First-principles data

GGA-PBEsol predicts that the zirconium niobium oxide ZrNbO4 (P2_1, monoclinic) has an E_f of -3.04 eV atom⁻¹.
MACE-MPA-0 (machine-learned potential) gives the niobium molybdenum chromium nitride NbMo2CrN4 (P-6m2, hexagonal) an E_f of -0.55 eV atom⁻¹.
PBE+U gives the lanthanum manganese oxide La2MnO4 (P4_2/ncm, tetragonal) an E_f of -3.24 eV atom⁻¹.
AM05 gives anti-La2O3-type Mg3Sb2 an E_f of -0.34 eV atom⁻¹. Experimentally, it has a formation enthalpy of -68.1 kcal/mol.
GGA-PBE predicts that AlGa5NSb5 (Cm, monoclinic) has an E_f of 0.00 eV atom⁻¹.
GGA-PBE predicts that BaScSiH (P-6m2) has an E_f of -0.44 eV atom⁻¹.
GGA-PBE predicts that Sr2CuWS6 (Fm-3m) has an E_f of -0.83 eV atom⁻¹.
GGA-PBE gives ordered Cd0.5Hg0.5Se (R3m, rhombohedral) an E_f of -0.42 eV atom⁻¹.
rev-vdW-DF2 predicts that Bi2Ni2S3Se3 (R3, rhombohedral) has an E_f of -0.27 eV atom⁻¹.
GGA-PBEsol gives the gadolinium lanthanum oxide GdLaO3 (P3m1, trigonal) an E_f of -3.53 eV atom⁻¹.
r2SCAN+rVV10 gives the sodium magnesium arsenide NaMg2As2 (R-3m, rhombohedral) an E_f of -0.47 eV atom⁻¹.
SevenNet-l3i5 (machine-learned potential) predicts that the vanadium tantalum molybdenum carbide VTaMoC3 (P3m1, trigonal) has an E_f of -0.33 eV atom⁻¹.
PET-OMat-S (machine-learned potential) predicts that the yttrium scandium gallium nitride YSc2GaN4 (P1, triclinic) has an E_f of -1.37 eV atom⁻¹.
r²SCAN predicts that SnCdS2 (P-6m2) (remark: doubtful: it includes the strain energy of another functional's geometry) has an E_f of -0.35 eV atom⁻¹.
PET-OMat-S (machine-learned potential) predicts that the aluminum gallium nitride AlGa2N3 (P3m1, trigonal) has an E_f of -0.82 eV atom⁻¹.
PET-OMat-S (machine-learned potential) predicts that ordered CuCl0.6Br0.4 (Immm, orthorhombic) has an E_f of -0.28 eV atom⁻¹.
PBE+D3 gives Ga2AlPAs2 (P3m1) (remark: doubtful: it includes the strain energy of another functional's geometry) an E_f of -0.42 eV atom⁻¹.
GGA-PBE predicts that the titanium molybdenum nitride TiMoN2 (P-3m1, trigonal) has an E_f of -0.99 eV atom⁻¹.
MACE-MPA-0 (machine-learned potential) predicts that the cobalt nickel silicide Co3Ni2Si10 (C2/m, monoclinic) has an E_f of -0.46 eV atom⁻¹.
r²SCAN predicts that tetragonal GeO2 (remark: doubtful: it includes the strain energy of another functional's geometry) has an E_f of -1.86 eV atom⁻¹. Experimentally, it has a formation enthalpy of -580.1 kJ/mol, or -2.004 eV/atom (298.15 K).
SevenNet-l3i5 (machine-learned potential) predicts that SrCdS2O8 (Amm2) has an E_f of -1.78 eV atom⁻¹.
PET-MAD-S 1.6 (machine-learned potential) gives a sheet of MoSnS2Se2 an E_f of -0.44 eV atom⁻¹.
GGA-PBE predicts that MoWO5 (I4mm) has an E_f of -1.89 eV atom⁻¹.
GGA-PBE gives the tantalum oxide Ta2O5 (I4/mmm, tetragonal) an E_f of -2.73 eV atom⁻¹. Experimentally, Ta2O5 (phase not stated) has a formation enthalpy of -2089.2 kJ/mol, or -3.0933 eV/atom.
GGA-PBEsol predicts that ordered Mg0.2Cd0.8O (I-4m2, tetragonal) has an E_f of -1.34 eV atom⁻¹.
GGA-PBEsol predicts that the Sr-In-Pb compound SrInPb (Pnma, orthorhombic) has an E_f of -0.46 eV atom⁻¹.
DFT-LDA predicts that In3Al3As2Sb4 (P3m1) (remark: doubtful: it includes the strain energy of another functional's geometry) has an E_f of -0.19 eV atom⁻¹.
GGA-PBEsol predicts that ordered GaP0.5As0.5 (Ima2, orthorhombic) has an E_f of -0.35 eV atom⁻¹.
r²SCAN gives Mn2AuSi (P4/mmm) (remark: doubtful: it includes the strain energy of another functional's geometry) an E_f of -0.11 eV atom⁻¹.
LAK predicts that H-phase CSTi2 (remark: doubtful: it includes the strain energy of another functional's geometry) has an E_f of -1.34 eV atom⁻¹.
r²SCAN predicts that the lead zirconium titanium oxide Pb2ZrTiO6 (Amm2, orthorhombic) (remark: doubtful: it includes the strain energy of another functional's geometry) has an E_f of -2.68 eV atom⁻¹.
GGA-PBEsol predicts that the titanium chromium nitride TiCrN2 (Fd-3m, cubic) has an E_f of -1.25 eV atom⁻¹.